Calculated properties

- ferroelectric LiNbO₃ in R3c: vdW-DF-C09 volume per atom 10.6 Å³ per atom [expt.: volume = 10.62 Å³/atom (293 K, diffraction)]
- rock-salt LaP, -2.4% biaxial strain in the (001) plane: r2SCAN volume per atom 26.9 Å³ per atom [expt.: unstrained LaP (Fm-3m): volume = 27.18 Å³/atom (diffraction)]
- Mg₇ZnO₈ in P2/m, at 3 GPa: SevenNet-0 (machine-learned potential) volume per atom 9.5 Å³ per atom
- NaBa₄Bi₃O in I4/mcm, +1% uniaxial strain along [001]: MACE-MPA-0 (machine-learned potential) volume per atom 37.1 Å³ per atom
- Pd₄S in P4̄2₁c: r2SCAN volume per atom 14.9 Å³ per atom
- Sn₃SiO₈ in Immm, Immm order: MACE-MPA-0 (machine-learned potential) volume per atom 11.4 Å³ per atom
- SrCaCu₂O₄ in I4/mmm, +0.5% biaxial strain in the (001) plane: PW91 volume per atom 13.0 Å³ per atom
- Ag2S in Fm-3m: LDA volume per atom 18.2 Å³ per atom [expt.: Ag2S (P21/c): volume = 18.93 Å³/atom (diffraction)]
- simple cubic Bi in Pm-3m: AM05 volume per atom 33.6 Å³ per atom [expt.: Bi (R-3m): volume = 34.99 Å³/atom (4 K, diffraction)]
- KCoF₃ in P4/mmm, at 3 GPa: r2SCAN volume per atom 12.7 Å³ per atom [expt.: KCoF3 (Pm-3m) at ambient pressure: volume = 13.49 Å³/atom (diffraction)]
- Ga₂AlP₃ in P3m1: r2SCAN volume per atom 20.4 Å³ per atom
- In₅NP₃As in P1, P1 order: GFN1-xTB (tight binding) volume per atom 24.6 Å³ per atom
- Li₃FeN₂ in Ibam, at 12 GPa: RPBE (remark: doubtful) volume per atom 8.4 Å³ per atom
- InGa₃Al₂N₆ in P3m1: SevenNet-0 (machine-learned potential) volume per atom 12.0 Å³ per atom
- NbSiAs in P4/nmm: PBEsol volume per atom 15.8 Å³ per atom [expt.: volume = 16.04 Å³/atom (diffraction)]
- PtNi₃In₄ in R3: PW91 volume per atom 16.7 Å³ per atom
- YScTa₂O₈ in P2, +2% uniaxial strain along [010]: PBE volume per atom 12.5 Å³ per atom
- ScTaInC in P6̄m2, P-6m2 order with 0% unlike pairs: PBE volume per atom 17.1 Å³ per atom
- Pd₂Ag in Cmcm, at 8 GPa: PBEsol volume per atom 14.5 Å³ per atom
- CdMnO₃ in I4/mcm: PET-OMat-S (machine-learned potential) volume per atom 10.9 Å³ per atom
- PbZnTe2 in P-6m2, at 1 GPa: PET-MAD-S 1.6+D3(BJ) (machine-learned potential) volume per atom 35.9 Å³ per atom
- Cd₂SSe in R3̄m: PET-MAD-S 1.6 (machine-learned potential) volume per atom 21.5 Å³ per atom
- ZrSi₅Ge₆ in C2: PBEsol volume per atom 22.5 Å³ per atom
- CaSrTi₂O₆ in P4mm: r2SCAN volume per atom 11.8 Å³ per atom
- B1 SrTe, -1.6% biaxial strain in the (001) plane: PBE volume per atom 36.6 Å³ per atom
- W4S7Se in P3m1: GFN1-xTB (tight binding) (remark: doubtful: it relaxed to a cell whose proportions differ from the given one's by over 8%) volume per atom 17.2 Å³ per atom
- Zn₂PF in P6̄m2: r2SCAN+D3(BJ) volume per atom 16.4 Å³ per atom
- Mn2Pt2GaBi in R3m, spins alternating (10-10) planes: PBE volume per atom 20.0 Å³ per atom
- NaLiLa2Hf4O12 in P1: MACE-MPA-0 (machine-learned potential) volume per atom 13.3 Å³ per atom
- Ca₄Mg₇Zn in Amm2, +2% biaxial strain in the (001) plane: PBEsol volume per atom 27.1 Å³ per atom
- Si₃GeN₄SeO in P1, P1 order with 42% unlike pairs: MACE-MPA-0 (machine-learned potential) volume per atom 13.7 Å³ per atom
- Fe2SeTe in Pmmn, -1.6% uniaxial strain along [001]: SevenNet-0 (machine-learned potential) (remark: doubtful: it relaxed to a cell whose proportions differ from the given one's by over 8%) volume per atom 16.7 Å³ per atom